Calculated properties

TaWGe2Si2 (010) (Amm2), 7.0 Å film by DFT-PBEsol → calculated band gap 0.0 eV
Sr2Cl2BrI (11-20) (R3m), 9.6 Å film by DFT-PBE → calculated band gap 3.8 eV
Al8As3PSb4 (R3m) by HSE03 → calculated band gap 1.0 eV
InGaS2 (R3m) by revPBE+D3(BJ) → calculated band gap 1.0 eV
AlAs by HSE03 → calculated band gap 2.0 eV [experimental value: band gap = 2.15 eV (zincblende, 300 K, indirect)]
MgZn2O3 (Immm) by HSE06@PBE → calculated band gap 3.6 eV [experimental value: MgZn2O3 (alloy, P63mc): band gap = 3.99 eV (film, optical transmission)]
zinc blende SiGe (110), 5.9 Å film, hydrogen-capped by DFT-HSE06 → calculated band gap 2.3 eV [experimental value: Si0.5Ge0.5 (alloy, amorphous): optical gap = 1.43 eV (film, hydrogenated a-Si,Ge:H, about 50 at.% Ge, magnetron sputtered, Tauc plot)]
Ga2Al3As2Sb3 (Cm) by PW91 → calculated band gap 0.4 eV